formula	space group	system	theory	remark	result	experiment
ordered Ba₀.₅Ca₀.₅AgTeF	P4mm, No. 99	at a pressure of 2 GPa	PET-OMat-S (machine-learned potential)	-	volume 22.7 A^3/atom	-
Mg₂SiTe₄	I4̄2m, No. 121	-	r²SCAN	-	average electronic part of the relative permittivity 5.737; long-wavelength index of refraction (isotropic average) 2.395	-
NiRu₅	P4/mmm, No. 123	-	optB88-vdW	doubtful: it includes the strain energy of another functional's geometry	formation enthalpy 0.13 eV/atom	-
fcc Ir	Fm3̄m, No. 225	-	DFT-LDA	-	volume 13.9 A^3/atom	volume = 14.15 Å³/atom (diffraction)
CdZn4Te5	R3m	-	GGA-PBEsol	-	bulk modulus K 48 GPa	-
Al₃PdCa₃Ge₂	P6̄2m, No. 189	-	GGA-PBEsol	-	bulk modulus K 71 GPa	-
TaPt5	C2/m	+3% biaxial strain in the (001) plane	MACE-MPA-0 (machine-learned potential)	-	volume 16.3 A^3/atom	-
PbB₂HfSe₆	R3̄, No. 148	-	LAK	-	formation enthalpy -0.56 eV/atom	-
Fe₉Ge	C2/m, No. 12	-	GGA-PBEsol	-	bulk modulus K 188 GPa	-
Sn₃WS₅Se₃	Pm, No. 6	-	rVV10+SOC	-	computed band-gap energy 0.00 eV	-
SnCsP	R3m, No. 160	-	evGW0@PBEsol	-	computed smallest valence-to-conduction band gap at the same k-point 0.861 eV	-
Ir₃AlTa	Cmcm, No. 63	-	r²SCAN+SOC	-	volume 14.9 A^3/atom	-